DFT results

[DFT (PBEsol)] MgHfPtZn (F-43m), (110) surface, 9.1 Å film: theoretical band gap = 0.00 eV
[HSEsol] BaMg₂S₃ (No. 71), (010) surface plane, 12.9 Å thick layer: theoretical band gap = 2.71 eV
[HSE06+D3(BJ)] HfS3 (P21/m): theoretical band gap = 1.84 eV [measured: band gap = 1.95 eV]
[r2SCAN meta-GGA] BaZnGe₃ (No. 107), (100) surface plane, 4.7 Å thick layer: theoretical band gap = 0.00 eV
[HSE06 hybrid DFT] TiNb2Mo (Fm-3m): theoretical band gap = 0.00 eV
[HSE12+SOC] PtNi2B (Cmcm): theoretical band gap = 0.00 eV
[HSE06 hybrid DFT] KCuTe (No. 194), (112̄0) surface plane, 4.4 Å thick layer: theoretical band gap = 2.79 eV
[HSE06 hybrid DFT] Y3Au2Ge4 (C2/m), (110) surface, 8.0 Å film: theoretical band gap = 0.00 eV
[HSEsol] CaTaNO₂ (No. 140), (100) surface plane, 5.4 Å thick layer: theoretical band gap = 3.64 eV [measured: bulk CaTaNO2 (perovskite, Pnma): band gap = 2.4 eV]
[DFT (PBEsol)] AgCd₂GaO₄ (No. 121): theoretical band gap = 0.00 eV
[HSE06 hybrid DFT] Zr2Ti2C3 (C2/m), (010) surface, 6.5 Å film: theoretical band gap = 0.00 eV
[HSE12s] KLiCu₂Br₄ (No. 23), (001) surface plane, 12.5 Å thick layer: theoretical band gap = 3.91 eV